Calculated properties

Calculations on Ni$_3$Pd$_8$Pt (P1) (-0.8% uniaxial strain along [100]) with DFT (r2SCAN) yield a magnetic moment per atom of 0.49 Bohr magnetons per atom.

Calculations on GeSc$_2$Se (Cmcm) with PET-MAD-S 1.6 (machine-learned potential) yield an atomic volume of 19.7 Å³ per atom.

Calculations on O$_5$Sc$_2$Sr$_2$ (C2/m) with MACE-MPA-0 (machine-learned potential) yield a compression modulus of 85 GPa.

With PET-OMat-S (machine-learned potential), we obtain for Cu$_3$Mg$_3$Sb$_4$ (P$\bar{4}$3m) (remark: without LO-TO splitting) a maximum zone-center phonon frequency (no LO-TO splitting) of 229 cm^-1.

Calculations on MgCdSSe (R3m) with DSH yield a computed minimum direct energy gap of 2.831 eV.

Calculations on Sn3Se2Te (Cmc21) with DFT (LDA) (remark: doubtful: it includes the strain energy of another functional's geometry) yield a ΔE (vs. P$\bar{3}$m1 phase) of 151.9 meV atom⁻¹.

Calculations on AgNa4Cl5 (Immm) (on the lattice of KNa4Cl5) with hybrid DFT (HSE06) yield a compression modulus of 17 GPa.

When unstrained LaN2OTa (alloy, Imma) is measured, the band gap is 2.0 eV (optical measurement). Calculations on LaN$_2$OTa (Fmmm) (+3% uniaxial strain along [100]) with HSE03 yield a computed minimum direct energy gap of 1.407 eV.

Calculations on Mg$_4$PbSe$_2$Te$_3$ (I$\bar{4}$m2) with DFT (PBEsol) yield an average electron effective mass of 0.73 m₀.

Calculations on Hg$_2$S$_4$TeZn$_3$ (Imm2) (+1.6% biaxial strain in the (001) plane) with hybrid DFT (HSE06) yield a computed minimum direct energy gap of 0.930 eV.

Calculations on SrCa2In2As4 (P1) (P1 order) with DFT (PBEsol) yield an atomic volume of 28.1 Å³ per atom.

Calculations on C$_9$H$_6$FNO$_3$Se (P$\bar{1}$) with r²SCAN+D3(BJ)-ATM yield a ΔE$_f$ of -0.14 eV atom⁻¹.

With hybrid DFT (HSE06), we obtain for MgAg2SiOSe3 (Cm) an average distance from the O site to its first coordination shell of 1.628 angstrom.

Calculations on AsGa$_5$InSb$_5$ (P3m1) with r²SCAN0 yield a computed band-gap energy of 1.36 eV.

With SevenNet-l3i5 (machine-learned potential), we obtain for La3Cu4Ge4 (I-43m) a G$_H$ of 22.63 GPa, an aggregate Young's modulus Y (VRH) of 61.57 GPa, a C$_{11}$ of 117.8 GPa, a C$_{12}$ of 51.49 GPa, a C$_{44}$ of 17.45 GPa and a polycrystalline Poisson's ratio ν (Hill average) of 0.360.

With WC, we obtain for Nb$_3$Si$_2$ (P4/mbm) (-0.8% biaxial strain in the (100) plane) a DOS near E$_F$ (about ±0.2 eV) of 0.696 states/eV per atom.